Simulation summary

- CsYTe2 [#156]: r2SCAN+rVV10 ΔH_f -1.67 eV atom⁻¹
- La3Th5 [#229]: PBEsol, at 300 K with vibrations V(300 K) from PBEsol including phonons 31.32 Å³ per atom
- KPO3 [#62]: DFT-r2SCAN atomic volume 16.1 Å³ per atom; vs experiment: volume = 17.11 Å³/atom (diffraction)
- ScCo2Be3 [#191]: DFT-PBEsol magnetization M 0.00 Bohr magnetons per atom
- FeNiPt2 [#123]: DFT-r2SCAN ρ 15.49 g/cm3, ΔE vs. competing phases -25 meV per atom, E_coh 5.47 eV atom⁻¹, electronic density of states at the Fermi level N(E_F) 0.54 per eV per atom; vs experiment: density = 15.39 g/cm³ (ferronickelplatinum)
- NaCuTe [#187], element: Na: r2SCAN+rVV10 vdW-corrected r2SCAN ω_min over optical modes at Γ and cell-doubling modes 23 1/cm
- YPd2Cd3 [#191]: DFT-PBE magnetization M 0.00 Bohr magnetons per atom
- Hf2Nb3 [#139]: DFT-r2SCAN magnetization M 0.00 Bohr magnetons per atom
- KPt2Si2 [#129], wavelength: 633, thickness: 10: DFT-r2SCAN CIELAB b* 11, C* 12, solar absorptance of a flat surface 33 %, light transmittance τ_v of a layer of thickness 10 nm under daylight illumination 31 %, photon-energy span of the hyperbolic band 0.00 eV, reflectivity difference ΔR between polarisations at λ = 633 nm 1 points
- CaH2 [Fm-3m], temperature: 300: DFT-r2SCAN κ_L,c(300 K) from DFT (r2SCAN) + phonon BTE 22.16 W/m·K
- LiMgPdSi [#216]: linear response in r2SCAN EPC constant λ 0.44
- MgNbC2O5 [C2/m]: r2SCAN+rVV10 (remark: without LO-TO splitting) highest-frequency Γ mode without LO–TO splitting 1838 1/cm
- Be4SiC3 [#166]: DFT-r2SCAN calculated E_g (direct) 3.74 eV
- CrB-type YGe [Cmcm]: DFT-r2SCAN atomic volume 22.8 Å³ per atom
- Mg2Pd3CuBi3 [#156]: r2SCAN+rVV10 ρ 9.11 g/cm3, ΔE vs. competing phases 86 meV per atom, E_coh 3.50 eV atom⁻¹, electronic density of states at the Fermi level N(E_F) 0.38 per eV per atom
- HTeO2F [#19]: r2SCAN+D4 ΔH_f -1.36 eV atom⁻¹